Simulation summary

compound  symmetry  system  theory  remark  result  experiment
CaScGa  P4/nmm  -  PBEsol  doubtful  phonon-limited resistivity at 300 K 74 μΩ cm  -
KPt2As2  I4/mmm  at the lattice parameters of KCo2As2  HSE06  -  density of states within about 0.2 eV of the Fermi level 0.227 states/eV per atom  -
lithium oxide (Li2O)  P42/mnm  -  r²SCAN+D3(BJ)-ATM  -  volume 9 Å³ per atom  Li2O (Fm-3m): volume 8.26 Å³/atom (diffraction)
HfZr2S6  R-3  -  PET-OMat-S+D3(BJ) (machine-learned potential)  -  lowest optical phonon at the zone centre (negative if imaginary) 57.61 cm⁻¹  -
FrRb2Ag3P2  R-3m  -  PBEsol  -  calculated band gap 1.2 eV  -
Al7N3Sb4  R3  -  v2-sregTM  -  electron effective mass 0.46 electron masses  -
LaScIn4  P6/mmm  -  SevenNet-0 (machine-learned potential)  -  bulk modulus 50 GPa  -
KLi2P  Fm-3m  -  PET-OMat-S+D3(BJ) (machine-learned potential)  without LO-TO splitting  highest zone-center phonon 300 cm⁻¹  -
TiPt2S6  C2/m  -  r²SCAN+D3(BJ)  -  mean distance from the Ti site to its 6 nearest neighbours 2.434 Å  -
Hg2Zn2S3Se  R3m  -  PET-OMAD-S (machine-learned potential)  -  shear modulus (Hill average) 21.16 GPa; Young's modulus (Hill average) 57.02 GPa; elastic constant C11 92.04 GPa; elastic constant C12 44.59 GPa; elastic constant C13 43.59 GPa; elastic constant C33 114.4 GPa  -
W6MoSn  Pm-3  -  HSE06  -  bulk modulus 289 GPa  -
MgCdZnO3  P3m1  -  PBEsol+D3  -  bulk modulus 118 GPa  -
Mg2CdZnSe4  Amm2  -  PBEsol  -  hole mass (harmonic mean over directions) 0.370 m_e; shear modulus (Hill average) 17.23 GPa; Young's modulus (Hill average) 46.51 GPa; Poisson's ratio (Hill average) 0.350; longitudinal speed of sound in a polycrystal 4.126 km/s  -
Co4CuAgAl2  Cmmm  -  MACE-MPA-0 (machine-learned potential)  -  bulk modulus 149 GPa  -
SrRhSb  P63/mmc  -  PBEsol  -  volume 26 Å³ per atom  -
In3AlAs4  Amm2  -  HSE06  -  calculated smallest direct gap 0.879 eV  -
ordered In0.4Al0.6As  I-4m2  at 4 GPa  HSE06  -  change in volume -5.096 %  -
Ca3LaY3O9  R3  -  MVS  -  calculated smallest direct gap 4.846 eV  -
Ba2ZrS2Te2  I4/mmm  -  PET-OMat-S (machine-learned potential)  -  shear modulus (Hill average) 21.00 GPa; Young's modulus (Hill average) 54.14 GPa; elastic constant C11 96.38 GPa; elastic constant C12 33.68 GPa; elastic constant C13 17.12 GPa; elastic constant C33 66.71 GPa  -
RuCuBi2O6  R3  at 2 GPa  PET-OMat-S (machine-learned potential)  not the ground state  lowest optical phonon at the zone centre (negative if imaginary) 73.38 cm⁻¹  -
Ag2CoAl3  P4/mmm  -  HISS  -  density of states within about 0.2 eV of the Fermi level 0.122 states/eV per atom; spin polarisation near the Fermi level -3.01 %; largest spin moment on one atom 1.363 μB  -
Rb3TeF  Pm-3m  +1% biaxial strain in the (001) plane  r²SCAN  without LO-TO splitting  highest zone-center phonon 195 cm⁻¹  -
Pt2Al  I4/mmm  -  rSCAN  -  volume 15 Å³ per atom  -
CaAsH  P21/m  at the lattice parameters of SrAsH  HSE06  without LO-TO splitting  highest zone-center phonon 2006 cm⁻¹  -
Rb2NaCaF6  Fm-3m  at 3 GPa  HISS  -  volume 16 Å³ per atom  -
ordered Sn2.5Si1.5Pb  R3m  at the lattice parameters of Sn5Ge2Si3  optB88-vdW  -  density of states within about 0.2 eV of the Fermi level 0.219 states/eV per atom  -
Pt2AuCu3  P4/mmm  -  optPBE-vdW  -  volume 14 Å³ per atom  -
NbSnS2Se2  P-6m2  -  rVV10  -  lowest optical phonon at the zone centre (negative if imaginary) 15.76 cm⁻¹  -
CdMg7S5Se3  P3m1  -  r²SCAN  -  electron effective mass 0.32 electron masses  -
Zr2InN  P63/mmc  -  r²SCAN  -  density 7.395 g/cm³; mean distance to the nearest neighbour 2.486 Å; lattice constant a 3.292 Å; lattice constant c 14.90 Å; mean distance from the Zr site to its 3 nearest neighbours 2.275 Å  density 7.53 g/cm³ (hexagonal, X-ray density), a = 3.27, c = 14.83 Å (MAX phase)
BaCuSi  P63/mmc  -  r²SCAN  -  lattice constant a 4.176 Å; lattice constant c 9.998 Å; density 5.036 g/cm³; mean distance to the nearest neighbour 2.765 Å  -
Mn2FeIn  F-43m  -  PBEsol  not the ground state  lowest optical phonon at the zone centre (negative if imaginary) 169.7 cm⁻¹  -